Task: estimate the HISS result for Mg$_3$Y$_2$LuN$_3$O$_3$ (C2/m, No. 12) (using the Mg$_3$LuSc$_2$N$_3$O$_3$ cell parameters).
Answer: m$_e$* 0.27 mₑ

Q: What does EAM (force field) give for Zr4CoNi (I422)?
A: The G$_{Hill}$ is 36.55 GPa, the isotropic Young's modulus in the Voigt–Reuss–Hill (VRH) scheme is 100.0 GPa, the elastic constant C$_{11}$ is 153.0 GPa, the elastic constant C$_{12}$ is 126.9 GPa, the elastic constant C$_{13}$ is 102.5 GPa and the elastic constant C$_{33}$ is 167.7 GPa.

Task: estimate the PBEsol result for GeTl$_2$S$_4$ (C2/m, No. 12).
Answer: N(E) within ~0.2 eV of E$_F$ 0.315 states/eV per atom

Q: What does r2SCAN give for HfZrGa$_2$ (C2, No. 5)?
A: The density is 9.053 g/cm3, the mean nearest-neighbour (NN) spacing is 2.655 Å, the unit-cell edge length a is 20.27 Å, the lattice parameter b is 5.443 Å, the unit-cell parameter c is 5.443 Å and the angle β between the conventional lattice vectors a and c is 90.00 °.

In experiments on unstrained Li3VO4 (Pmn21), the volume is 10.65 Å³/atom (diffraction).
Q: What does r2SCAN give for Li$_3$VO$_4$ (P2/c, No. 13) (uniaxial [010] strain of -1%)?
A: The volume per atom is 8 Å^3/atom.

Q: What does r2SCAN+D3(BJ) give for C$_{10}$H$_2$I$_2$O$_2$S$_2$ (P2$_1$/c, No. 14) (at p = 1.5 GPa)?
A: The computed VBM–CBM gap is 0.8 eV.

Q: What does HSE06 give for BeTiIrAl (F$\bar{4}$3m, No. 216)?
A: The B$_0$ is 197 GPa.

Q: What does LAK give for Sc$_2$Ge$_2$Se$_7$ (C2/m, No. 12) (remark: doubtful: it includes the strain energy of another functional's geometry)?
A: The formation enthalpy is -0.8 eV/atom.

Task: estimate the LDA result for GaAs$_5$Se$_6$Te$_3$ (P3m1, No. 156) (remark: doubtful: the gap is so narrow that the bands may be crossed or inverted).
Answer: computed VBM–CBM gap 0.1 eV

Q: What does r2SCAN give for CdAl$_4$As$_2$P$_2$S (Pm, No. 6) (-1.5% (001) biaxial strain)?
A: The E$_{strained}$ − E$_{unstrained}$ is 5.472 meV/atom and the mean biaxial stress (tension positive) is -2.623 GPa.

Q: What does GW (G₀W₀@PBE) give for PdSBr (C2/m, No. 12) (-1.5% (001) biaxial strain)?
A: The computed minimum direct band gap is 1.661 eV.

Q: What does rVV10 give for Zr$_2$NbSnS$_8$ (P2/m, No. 10) (remark: without LO-TO splitting)?
A: The highest optical phonon frequency at Γ is 327 cm⁻¹.

Task: estimate the RPA@PBEsol result for CoCuP (F$\bar{4}$3m, No. 216) (remark: doubtful: it includes the strain energy of another functional's geometry).
Answer: formation enthalpy -0.1 eV/atom

Q: What does r2SCAN give for RhNi$_4$ (I4/mmm, No. 139) (biaxially strained by +2% in the (001) plane, cell otherwise fixed)?
A: The computed VBM–CBM gap is 0.0 eV.

Q: What does vdW-DF3-opt2 give for Cs2YScO4 (P-3m1)?
A: The harmonic average of the effective mass of holes over crystal directions is 1.198 mₑ.

Task: estimate the r2SCAN+SOC result for Li$_6$TaBiO$_8$ (Fmm2, No. 42) (uniaxial [010] strain of -1%).
Answer: E$_{strained}$ − E$_{unstrained}$ 0.435 meV/atom and axial stress under uniaxial loading (tensile positive) -1.465 GPa

Task: estimate the r2SCAN result for MgCu$_2$SnSe$_4$ (I$\bar{4}$, No. 82).
Answer: volume per atom 24 Å^3/atom

Q: What does r2SCAN give for β-Mg$_2$SiO$_4$ (at p = 5 GPa)?
A: The d$_{max}$ from O to its first coordination shell is 2.012 Å and the relative change in volume ΔV/V$_0$ is -2.663 %.

Task: estimate the r2SCAN result for Hg$_2$Ga$_2$S$_3$Te (Pm, No. 6).
Answer: N(E) within ~0.2 eV of E$_F$ 0.123 states/eV per atom

Task: estimate the PBEsol result for Sr$_3$MoS$_6$ (C2/m, No. 12).
Answer: N(E) within ~0.2 eV of E$_F$ 0.242 states/eV per atom

Q: What does r2SCAN+rVV10 give for SrNiPt$_3$S$_5$O$_3$ (Cm, No. 8)?
A: The volume per atom is 20 Å^3/atom.

Task: estimate the LDA result for Ga$_4$N$_3$F$_3$ (Cm, No. 8) (remark: doubtful: it includes the strain energy of another functional's geometry).
Answer: formation enthalpy -1.3 eV/atom

Q: What does rVV10 give for TaVS4 (C2/m)?
A: The formation enthalpy is -1.1 eV/atom.

Task: estimate the r2SCAN result for Ni$_4$CuAl$_3$ (P4/mmm, No. 123).
Answer: volume per atom 11 Å^3/atom